WC predicts that ThRu2 in Fd-3m (remark: doubtful: the average over energy may be far from the value at the Fermi level itself, and can even change the other way) has a density of states within about 0.2 eV of the Fermi level of 1.228 states/eV per atom.
GGA-PBE predicts that Co2OTe in P2_1/m has a density of states within about 0.2 eV of the Fermi level of 0.980 states/eV per atom and a largest spin moment on one atom of 1.845 μB.
GGA-PBEsol predicts that Co2CuO2S2 in Imma (uniaxially strained by -0.5% along [001]) has a volume of 11.5 Å³ per atom.
PBE+D3 gives Ca2O4Sn in Pbam (uniaxially strained by -1% along [001]) an energy relative to the unstrained cell of 0.864 meV/atom and a uniaxial stress, positive in tension of -2.094 GPa.
GGA-PBE gives BiLiO6Ti2 in Pmm2 a bulk modulus of 65 GPa.
mBJ predicts that O6Pb2TiZr in P4mm has a computed band gap of 3.09 eV.
GGA-PBE predicts that GaInN4Sc2 in Pmm2 (+1% (001) biaxial strain) has a longest distance from Ga to its first shell of neighbours of 2.300 Å and a strain normal to the (001) plane of -0.519 %.
PET-MAD-S 1.6 (machine-learned potential) predicts that Ge9Si in I-4m2 ([001], [100] shear strain component = +2.4%) has a lowest optical phonon at the zone centre (negative if imaginary) of 59.44 cm⁻¹.
r²SCAN predicts that AlO3Sc in Cm has a volume of 10.7 Å³ per atom. In the lab, AlO3Sc (Pnma) shows a volume of 9.30 Å³/atom (283 K, diffraction).
PET-OMat-S (machine-learned potential) predicts that CaMg4Sr in P6_3mc has a volume of 29.7 Å³ per atom.
revPBE+D3(BJ) gives HgSeTe2Zn2 in I-4m2 a volume of 28.1 Å³ per atom.
GGA-PBE gives Zr2CN in P4/mmm (+1.2% biaxial strain in the (001) plane) a lattice constant a of 3.331 Å, a lattice constant c of 4.627 Å, a density of 6.743 g/cm³, a mean distance to the nearest neighbour of 2.313 Å, a shortest distance from N to its first shell of neighbours of 2.313 Å and a longest distance from N to its first shell of neighbours of 2.355 Å.